Simulation summary

## cubic perovskite SrWO3
DFT-r2SCAN results
energy of formation: -2.6 eV/atom

## (1110)-oriented Zn4BeS5 surface (I-4m2)
band alignment in G0W0 (on r²SCAN's bands) results
ionisation energy by G0W0: 7.32 eV
margin for making hydrogen at pH 7 by G0W0: 0.84 eV
margin for making oxygen at pH 7 by G0W0: 2.07 eV
limiting margin for splitting neutral water by G0W0 at the most stable face: 0.84 eV

## (213)-oriented AgCuHgGeTe4 surface (I-4)
DFT-r2SCAN results
surface energy: 0.3 J/m2

## pyrochlore samarium zirconate
DFT-r2SCAN results
density: 6.60 g/cm³
energy above competing phases: 0 meV/atom
measured: density = 6490 kg/m³

## (111)-oriented Zr2NiCu surface (P21/m), spin-restricted
DFT-r2SCAN results
work function: 3.8 eV

## BN (Fmm2)
DFT-HSE06 results
calculated least direct gap: 5.93 eV
measured: BN (hexagonal (layered), P63/mmc): smallest direct gap = 6.42 eV (film, 300 K, photocurrent excitation spectroscopy)

## Y2SiTe (R-3m)
DFT-r2SCAN results
density: 5.02 g/cm³
energy above competing phases: 10 meV/atom
cohesive energy: 5.10 eV/atom
states at Fermi level: 0.11 per eV per atom

## TiMoN2 (P-6m2)
DFT-r2SCAN results
remark: the magnetic order is undecided
largest atomic moment: 0.17 μB
magnetisation: 0.10 T
size of the spin polarisation at Fermi level: 24 %
lead of parallel spins over the best other order: -0.7 meV per magnetic atom